Computed values

We ran r²SCAN on SrP [P-62m] and found that its bulk modulus B_0 is 48 GPa.
When cubic Nb2HfO7 [Pa-3] is calculated with r²SCAN, the bulk modulus B_0 is 53 GPa.
We ran r²SCAN+rVV10 on monoclinic InZnAgSe3 [Cm] and found that its bulk modulus B_0 is 58 GPa.
We ran r²SCAN on cubic SnAuPt6 [Fm-3m] and found that its bulk modulus B_0 is 228 GPa.
When cubic IrNi7 [Fm-3m] is calculated with PBEsol, the bulk modulus B_0 is 242 GPa.
When SrIn5O8 [F-43m] is calculated with r²SCAN, the bulk modulus B_0 is 134 GPa.
We ran r²SCAN+U on monoclinic MnZnSi2O6 [P2_1/c] and found that its bulk modulus B_0 is 99 GPa.
When hexagonal Sn2InCo3 [P6/mmm] is calculated with PBEsol, the bulk modulus B_0 is 140 GPa.
When Ba2In2Se5 [Pbca] is calculated with r²SCAN, the bulk modulus B_0 is 30 GPa.
We ran r²SCAN on hexagonal AgNiTh [P-62m] and found that its bulk modulus B_0 is 110 GPa.
When CoIn8 [I422] is calculated with r²SCAN, the bulk modulus B_0 is 33 GPa.
When tetragonal Pd2LaGeSb [P4/nmm] is calculated with r²SCAN+rVV10, the bulk modulus B_0 is 112 GPa.
We ran r²SCAN+rVV10 on trigonal InSb4Se7 [P-3m1] and found that its bulk modulus B_0 is 36 GPa.
When cubic ZrSrO3 is calculated with r²SCAN, the bulk modulus B_0 is 167 GPa. In experiments on ZrSrO3 (Pnma), the bulk modulus is 157 GPa (powder, quoted from McKnight et al. and Knight and Bull).
When monoclinic Be2MgTe3 [Cc] is calculated with r²SCAN+rVV10, the bulk modulus B_0 is 52 GPa.
When La2Al3Sn [P6/mmm] is calculated with r²SCAN, the bulk modulus B_0 is 65 GPa.
We ran PBEsol on orthorhombic Ti2PbCaO6 [Pmc2_1] and found that its bulk modulus B_0 is 138 GPa.
We ran r²SCAN+rVV10 on trigonal Dy2O3 [P-3m1] and found that its bulk modulus B_0 is 162 GPa. In experiments on Dy2O3 (Ia-3), the bulk modulus is 150 GPa (293 K).
We ran r²SCAN+rVV10 on tetragonal BaRb2Br4 [I-42d] and found that its bulk modulus B_0 is 22 GPa.
When Cu3Se2S [Cmcm] is calculated with r²SCAN, the bulk modulus B_0 is 77 GPa.
We ran r²SCAN on monoclinic GaK3S3 [P2_1/c] and found that its bulk modulus B_0 is 23 GPa.
We ran r²SCAN+rVV10 on monoclinic InNaGe2O6 [C2/c] and found that its bulk modulus B_0 is 89 GPa.
When cubic La2SrO4 [Fd-3m] is calculated with r²SCAN, the bulk modulus B_0 is 95 GPa.
When tetragonal AlFeSi [I4mm] is calculated with r²SCAN, the bulk modulus B_0 is 164 GPa.
When cubic InN is calculated with r²SCAN, the bulk modulus B_0 is 139 GPa. Measurements on InN (wurtzite, P63mc) find a bulk modulus of 140 GPa (300 K, adiabatic, derived from measured elastic constants).
When monoclinic Nd5Se7 [C2/m] is calculated with r²SCAN, the bulk modulus B_0 is 64 GPa.
When petedunnite (ZnCaSi2O6) is calculated with r²SCAN, the bulk modulus B_0 is 118 GPa. Measurements on ZnCaSi2O6 (C2/c) find a bulk modulus of 109.6 GPa (single crystal, high-pressure single-crystal X-ray diffraction).
We ran r²SCAN on Na2ZrTe3 [C2/m] and found that its bulk modulus B_0 is 29 GPa.
When rhombohedral Ga2ScS4 [R-3m] is calculated with r²SCAN+rVV10, the bulk modulus B_0 is 38 GPa.
We ran r²SCAN+rVV10 on chalcopyrite ZnGeSb2 [I-42d] and found that its bulk modulus B_0 is 55 GPa.
When cubic Ru4Ti3Si [Im-3m] is calculated with r²SCAN, the bulk modulus B_0 is 246 GPa.
We ran r²SCAN+rVV10 on orthorhombic Bi2Pb2Mg [Cmc2_1] and found that its bulk modulus B_0 is 31 GPa.